Calculated properties

At the r2SCAN+D3(BJ)-ATM level, tetragonal BaCaTi₂O₆ (space group P4/mmm, No. 123) shows a theoretical direct band gap of 2.476 eV.
According to r2SCAN meta-GGA, tetragonal CdSc₂Te₄ (space group I4̄, No. 82) (uniaxial strain ε = -1.5% along [001]) has an average electron effective mass of 0.57 m₀.
According to DFT (PBE), LaAgV2O6 (space group P4/mmm) (at 8 GPa) has an atomic volume of 11.0 A^3/atom.
At the PET-OMAD-S (machine-learned potential) level, tetragonal Li₂Cu₂SeTe (space group P4mm, No. 99) (remark: without LO-TO splitting) shows a highest optical phonon frequency at Γ of 314 1/cm.
At the r2SCAN meta-GGA level, tetragonal Fe₄AsPCl₂ (space group P4mm, No. 99) (spin-unpolarized) (remark: doubtful: it includes the strain energy of another functional's geometry) shows an energy relative to the ferromagnetically initialized state of 666.8 meV per Fe atom.
At the DFT-LDA level, tetragonal Zr₂Ag (space group I4/mmm, No. 139) (remark: without LO-TO splitting) shows a highest optical phonon frequency at Γ of 204 1/cm.
At the DFT (PBE) level, TaNbN2 (space group Imm2) (+0.8% biaxial strain in the (001) plane) shows a theoretical energy band gap of 0.00 eV.
According to PET-MAD-S 1.6 (machine-learned potential), tetragonal Bi₂S₂Te (space group I4₁md, No. 109) has an atomic volume of 34.7 A^3/atom.
At the AM05 level, orthorhombic Ru₂IrNi (space group Pmm2, No. 25) (remark: doubtful: it includes the strain energy of another functional's geometry) shows a ΔE_f of 0.05 eV per atom.
At the WC level, trigonal Ba₂TiNbS₆ (space group P3̄m1, No. 164) (remark: doubtful) shows a N(E) within ~0.2 eV of E_F of 0.110 states/eV per atom.
At the DFT (PBE) level, a nanosheet of tungsten disulphide shows an ionisation energy of 5.71 eV.
Measurements on Si3N4 (P63/m) find a volume of 10.40 Å³/atom (295 K, diffraction). At the DFT (PBE) level, willemite-II silicon nitride shows an atomic volume of 9.8 A^3/atom.